trigonal Cd₂MgS₂Te (P3m1) by PBEsol → volume 27.1 Å³ per atom
orthorhombic Mo₂PdSi₃ (Amm2) by PBEsol → volume 13.9 Å³ per atom
tetragonal Ti₂MoGa (P4/mmm) by r²SCAN → volume 15.7 Å³ per atom
alpha-AgGaO2 (R-3m) by r²SCAN → volume 12.0 Å³ per atom [experimental value: AgGaO2 (Pna21): volume = 13.59 Å³/atom (293 K, diffraction)]
tetragonal MoRu₂Ni (P4/mmm) by HSE12s → volume 12.9 Å³ per atom
FrKTiCl6 (F-43m) by PET-MAD-S 1.6 (machine-learned potential) → volume 28.9 Å³ per atom
trigonal Ga₂TeS (P3̄m1) by r²SCAN+D3(BJ) → volume 25.8 Å³ per atom
trigonal SnGeSiO₆ (P312), -3% biaxial strain in the (0001) plane by PBEsol → volume 9.3 Å³ per atom